First-principles data

[GGA-PBEsol] Nb5Tl2Te2 [P4/nmm]: mean atomic volume = 22.1 Å³/atom
[r²SCAN] YCuS2 [P3m1]: mean atomic volume = 20.2 Å³/atom; vs expt.: YCuS2 (Pnma): volume = 21.06 Å³/atom (diffraction)
[r²SCAN] La2YO3 [P-3m1]: mean atomic volume = 16.0 Å³/atom
[r²SCAN] Pd6Zn2Si [P-62m]: mean atomic volume = 14.3 Å³/atom
[r²SCAN] Be3GePN5 [C2]: mean atomic volume = 8.3 Å³/atom
[r2SCAN+rVV10] Cs6SbTe5O11F7 [P1]: mean atomic volume = 21.4 Å³/atom
[HSE] CuMn14S14I [I-4]: mean atomic volume = 22.5 Å³/atom
[r²SCAN] Ni3P2 [Cmcm]: mean atomic volume = 12.4 Å³/atom
[r²SCAN] Pd3Pb3Bi4 [Cmcm]: mean atomic volume = 26.6 Å³/atom
[GGA-PBEsol] cobaltous sulfide (CoS) [F-43m]: mean atomic volume = 14.6 Å³/atom; vs expt.: CoS (P63/mmc): volume = 12.66 Å³/atom (diffraction)
[r²SCAN] ScZrW2MoC5 [Pmn21]: mean atomic volume = 11.1 Å³/atom
[r2SCAN+U] Cs2TiCl4 [C2/c]: mean atomic volume = 33.0 Å³/atom
[r²SCAN] ScHf3N4Te2 [P-3m1]: mean atomic volume = 16.6 Å³/atom
[r²SCAN] Sc4SbSe2 [Cmcm]: mean atomic volume = 22.3 Å³/atom
[r2SCAN+rVV10] LaInS2 [P63/mmc]: mean atomic volume = 28.5 Å³/atom
[r²SCAN] AgAu4 [I4/m]: mean atomic volume = 17.5 Å³/atom